Calculated properties

According to HSE06@PBE, YLuAl2O6 (space group P-3m1) (-3.6% biaxial strain in the (0001) plane) has a calculated direct gap Eg,dir of 6.286 eV.

At the LDA level, SnGe3S4 (space group Pm, no. 6) (+1% [100] uniaxial strain, lateral dimensions fixed) (remark: doubtful: the gap is so narrow that the bands may be crossed or inverted) shows a calculated direct gap Eg,dir of 0.026 eV. When Ge0.75Sn0.25S (Pnma) is measured, the smallest direct gap is 1.43 eV (nanostructure, diffuse reflectance).

According to rSCAN, Ba2ZrSnO6 (space group P4/mmm, no. 123) (+0.5% (001) biaxial strain) has a calculated direct gap Eg,dir of 3.155 eV. Measurements on unstrained BaZr0.5Sn0.5O3 (alloy, Pm-3m) find a band gap of 4.2 eV (UV-vis diffuse reflectance at room temperature).

At the PBE0@PBE level, SnSi2O6 (space group C2, no. 5) (under +3.6% shear between [001] and [010]) shows a calculated direct gap Eg,dir of 6.195 eV.

At the PBE0@PBE level, SnSiO4 (space group P21) shows a calculated direct gap Eg,dir of 5.139 eV.

At the PBE level, W3MoO12 (space group Amm2, no. 38) shows a calculated direct gap Eg,dir of 0.432 eV.

At the MS2 level, a sheet of Bi2Te3 shows a calculated direct gap Eg,dir of 1.298 eV.

At the GW (G0W0@PBE) level, Cu2CN2 (space group I4/mmm) (-0.75% biaxial strain in the (100) plane) shows a calculated direct gap Eg,dir of 1.935 eV.

At the GW (G0W0@PBE) level, wurtzite CdSe (space group P6_3mc, no. 186) shows a calculated direct gap Eg,dir of 1.353 eV. When it is measured, the band gap is 1.74 eV (α, 298 K).

According to GLLB-SC, sylvite (KCl) (at a pressure of 1 GPa) has a calculated direct gap Eg,dir of 10.00 eV. As measured, KCl (Fm-3m) at ambient pressure has a band gap of 8.7 eV (single crystal, direct).

According to HSE06+D3(BJ), B3 BeTe has a calculated direct gap Eg,dir of 4.474 eV. Measurements on it find a smallest direct gap of 4.1 eV (298 K).

According to HSE06@PBE, HfGe4SiN8 (space group R3m, no. 160) (-0.8% (10-10) biaxial strain) has a calculated direct gap Eg,dir of 3.236 eV.

At the HSE06@PBE level, CdHg5Te6 (space group C2) (+3% biaxial strain in the (001) plane) shows a calculated direct gap Eg,dir of 1.247 eV.

At the PBEsol level, Bi2O2Se (space group I4/mmm, no. 139) ((001) biaxial strain, ε∥ = +1.6%, ε⊥ = 0) shows a calculated direct gap Eg,dir of 1.207 eV.

According to r2SCAN, Zn3InAlO6 (space group R3m, no. 160) (uniaxial [1-100] strain of -3.6%) has a calculated direct gap Eg,dir of 1.784 eV.

According to HSE06@PBE, BaLaBiCl8 (space group C2, no. 5) (uniaxial [010] strain of -1%) has a calculated direct gap Eg,dir of 4.505 eV.